According to DFT (PBEsol), monoclinic ordered Sc₀.₂₅Al₀.₂₅Ga₀.₅N (Pm) has an a-axis length of 5.173 angstrom, a b lattice parameter of 3.240 angstrom, a lattice parameter c of 5.642 angstrom, a ρ_calc of 4.696 g/cm3, a mean nearest-neighbor separation of 1.929 angstrom and a β (conventional cell) of 90.11 degrees.
According to BLYP, trigonal HfTi₂Mo₃N₆ (P3m1) (remark: doubtful: it includes the strain energy of another functional's geometry) has an E_f of -0.84 eV/atom.
According to DFT (PBEsol), monoclinic CoPtPd₂Si₄ (Pm) (+1% uniaxial strain along [010]) has a volume of 13.8 Å³ per atom.
According to DFT (PBEsol), orthorhombic Sr₂OF₂ (Cmmm) has a volume of 16.7 Å³ per atom.
According to DFT (PBE), monoclinic IrPdGe₂ (P2₁) has a density of states within about 0.2 eV of the Fermi energy of 0.571 states/eV per atom.
According to DFT (PBE), rhombohedral MgGeSi (R3m) has a theoretical VBM–CBM gap of 0.00 eV.
According to MACE-MPA-0 (machine-learned potential), Ca4CSeI2 (C2/m) has a lowest q = 0 optical phonon frequency ν_opt (minus sign if imaginary) of 59.15 cm^-1.
According to LAK, trigonal Cr₃NiPb₄ (P3̄m1) has a density of states within about 0.2 eV of the Fermi energy of 0.594 states/eV per atom, a near-EF spin polarization of -10.29 % and a highest spin moment of any atom of 3.846 μB.
According to DFT (PBE), trigonal La₂YLuO₆ (P3m1) (+1.5% uniaxial strain along [11-20], other dimensions held) (remark: doubtful) has a CBM effective mass of 1.69 m0.
At the PBE+D3(BJ) level, SnPt2Se6 (P-3m1) (+2% uniaxial strain along [0001]) shows a volume of 21.9 Å³ per atom.
At the DFT (LDA) level, cubic Mg₂AuAg (Fm3̄m) (-3% biaxial strain in the (111) plane) (remark: doubtful) shows a strain energy of 20.34 meV/atom.
According to DFT (PBE), trigonal Au₃In₂ (P3̄m1) (+1% uniaxial strain along [11-20]) has an a-axis length of 4.674 angstrom, a lattice parameter c of 5.761 angstrom, a ρ_calc of 12.38 g/cm3, a mean nearest-neighbor separation of 2.832 angstrom, a smallest first-neighbour distance of indium of 2.810 angstrom and a maximum first-shell bond length around indium of 3.453 angstrom. When unstrained Au3In2 (P-3m1) is measured, a = 4.537, c = 5.659 Å (X-ray diffraction).
According to DFT (LDA), a free-standing 2D crystal of tin monoxide has an E_vac − E_CBM of 2.78 eV.
At the HSE06@PBE level, zinc-blende ZnS (-1% uniaxial strain along [110]) shows a theoretical VBM–CBM gap of 3.13 eV. Measurements on unstrained ZnS (sphalerite, F-43m) find a band gap of 3.6 eV.
At the DFT (r2SCAN) level, orthorhombic ordered HgTe₀.₅S₀.₅ (Fmmm) shows a ρ_calc of 8.795 g/cm3, a mean nearest-neighbor separation of 2.769 angstrom, an a-axis length of 7.329 angstrom, a b lattice parameter of 8.968 angstrom, a lattice parameter c of 12.89 angstrom and an average first-shell bond length around the Hg site of 3.245 angstrom.
According to DFT (PBEsol), tetragonal SnSi₂ (I4/mmm) has a ρ_calc of 5.128 g/cm3, a mean nearest-neighbor separation of 2.667 angstrom, an a-axis length of 3.335 angstrom, a lattice parameter c of 10.18 angstrom and a shortest Sn–X distance (X any atom) of 2.978 angstrom.